Calculated properties

monoclinic Co1 Fe1 Ge4 Y2 in C2, +2.25% biaxial strain parallel to (001)
functional: PBEsol
mean atomic volume: 17.6 Å³ per atom

monoclinic Ca4 Ge1 S3 Te2 in C2, uniaxially strained by -0.8% along [100]
functional: PBEsol
mean atomic volume: 25.5 Å³ per atom

wurtzite CdS in P6<sub>3</sub>mc, uniaxially strained by -0.5% along [1-100]
functional: Stillinger-Weber (force field)
mean atomic volume: 24.8 Å³ per atom
lab value: unstrained CdS (P63mc): volume = 25.12 Å³/atom (diffraction)

monoclinic Bi3 La4 Te1 in P2/c, +1% biaxial strain parallel to (100)
functional: r2SCAN
mean atomic volume: 36.6 Å³ per atom

orthorhombic Al4 Ge1 O4 in Cmc2<sub>1</sub>
functional: HSE06
mean atomic volume: 15.6 Å³ per atom

YTiTaO6 in P-31c
functional: SevenNet-l3i5 (machine-learned potential)
mean atomic volume: 12.8 Å³ per atom

orthorhombic Al5 P2 Sb3 in Imm2
functional: PBEsol
mean atomic volume: 25.4 Å³ per atom

tetragonal Gd1 N1 Sc2 Zn1 in P4/mmm, pressurized to 5 GPa
functional: HSE06
mean atomic volume: 18.0 Å³ per atom

trigonal Ag1 Al1 S2 in P3m1
functional: OFR2
mean atomic volume: 18.0 Å³ per atom
lab value: volume = 18.14 Å³/atom (diffraction)

monoclinic Al1 Ga1 S2 in Cm
functional: PET-OMAD-S+D3(BJ) (machine-learned potential)
mean atomic volume: 20.3 Å³ per atom

triclinic C<sub>6</sub>H<sub>16</sub>O<sub>14</sub> in P-1, pressurized to 2 GPa
functional: rVV10
mean atomic volume: 7.0 Å³ per atom
lab value: C6H16O14 (P-1) at ambient pressure: volume = 7.50 Å³/atom (295 K, diffraction)

rhombohedral C6 Ge1 Sn1 Zr6 in R3m
functional: r2SCAN
mean atomic volume: 17.6 Å³ per atom

trigonal Ag3 Au3 In5 Pd1 in P3m1
functional: HSEsol
mean atomic volume: 21.0 Å³ per atom

rhombohedral Pb1 S1 in R3m
functional: r2SCAN
mean atomic volume: 32.2 Å³ per atom
lab value: Pb1 S1 (Fm-3m): volume = 25.86 Å³/atom (120 K, diffraction)

SnGe2C4Si in Ama2
functional: PET-OMAD-S (machine-learned potential)
mean atomic volume: 12.4 Å³ per atom

monoclinic F6 N1 O2 P1 in C2/m, pressurized to 1 GPa
functional: optPBE-vdW
mean atomic volume: 11.5 Å³ per atom

CaCrIrGe2 in I-4m2
functional: r2SCAN
mean atomic volume: 18.1 Å³ per atom

tetragonal Ga1 In5 S8 in I-4
functional: PBEsol
mean atomic volume: 22.8 Å³ per atom

Ta2Si6C7Ge in R3m
functional: r2SCAN
mean atomic volume: 12.3 Å³ per atom

cubic Cr1 Ga1 in P2<sub>1</sub>3
functional: r2SCAN
remark: not the ground state; doubtful
mean atomic volume: 13.2 Å³ per atom
lab value: Cr1 Ga1 (R-3m): volume = 13.78 Å³/atom (diffraction)

A15 V3Ge in Pm-3n
functional: PET-MAD-S 1.6 (machine-learned potential)
mean atomic volume: 13.3 Å³ per atom
lab value: volume = 13.65 Å³/atom (diffraction)

tetragonal Pd8 Zr1 in I4/mmm
functional: EAM (force field)
mean atomic volume: 15.7 Å³ per atom

orthorhombic C1 Sn1 Ti2 in Ama2
functional: MACE-MPA-0 (machine-learned potential)
mean atomic volume: 18.7 Å³ per atom

Ti3VMoN5 in R3m
functional: r2SCAN
mean atomic volume: 9.4 Å³ per atom